DFT results

Formula  Space group  Case  Functional  Remark  Volume [Å^3/atom]  experiment
CSi3  #156  (0001)-plane biaxial strain: +1%  DFT-PBEsol  -  14.8  -
Si  -  -  CHGNet 0.3.0 (machine-learned potential)  -  20.4  volume = 20.02 Å³/atom (298 K, diffraction)
GaNbO4  #12  -  DFT (LDA)  -  12.3  GaNbO4 (C2): volume = 12.59 Å³/atom (diffraction)
InGa2N3  #156  -2.4% uniaxial deformation along [1-100]  MACE-MPA-0 (machine-learned potential)  -  12.9  -
cubic BaTiO3  -  -  DFT-PBE  -  13.1  volume = 12.86 Å³/atom (diffraction)
Ge2Al2Te5  #164  (0001)-plane biaxial strain: +2.4%  rev-vdW-DF2  -  28.1  -
PbSn4Se5  #139  +2.25% uniaxial deformation along [100]  PET-OMAD-S (machine-learned potential)  -  26.9  -
GaAlN2  P3m1  -  DFT-r2SCAN  -  10.9  -
MgZnSiO4  C2/m  -1% uniaxial strain along [010]  rigid-ion Morse (force field)  -  10.5  -
HfNbCSi  #160  -  DFT-PBE  -  14.9  -
YZr2Co9  #160  -  DFT-PBE  -  13.7  -
SnSi3Ge4  Cm  Cm order with 38% unlike pairs  GFN1-xTB (tight binding)  -  24.1  -
MgInAlO4  #160  +1% uniaxial deformation along [0001]  SevenNet-l3i5 (machine-learned potential)  -  11.6  -
Sr2Mn2ZnAs3  #107  -  SevenNet-0 (machine-learned potential)  not the ground state  21.6  -
CaCoNiP2  I-4m2  +3.6% uniaxial strain along [001]  DFT-PBEsol  -  14.0  -
MoCrS4  #187  (0001)-plane biaxial strain: +1.2%  PBE+D3(BJ)  -  16.8  -
Ni4SiGeO8  #216  (001)-plane biaxial strain: -1.5%  rigid-ion Morse (force field)  -  9.7  -
TiMo  #65  -  PET-OMAD-S (machine-learned potential)  -  15.4  -
LiSb2  #63  (100)-plane biaxial strain: -0.75%  DFT-PBEsol  -  23.5  -
Sn2CGe  P-4m2  -  DFT-r2SCAN  -  21.9  -
Ru  #225  -  DFT-PBE  -  13.9  Ru (P63/mmc): volume = 13.57 Å³/atom (diffraction)
HfTiB2  #31  -  DFT-PBEsol  -  11.6  -
fluorite-type TiH2  -  pressure: 9 GPa  DFT (LDA)  -  6.5  TiH2 (Fm-3m) at ambient pressure: volume = 7.42 Å³/atom (diffraction)
IrCoAl2  #225  -  DFT-PBEsol  -  12.5  -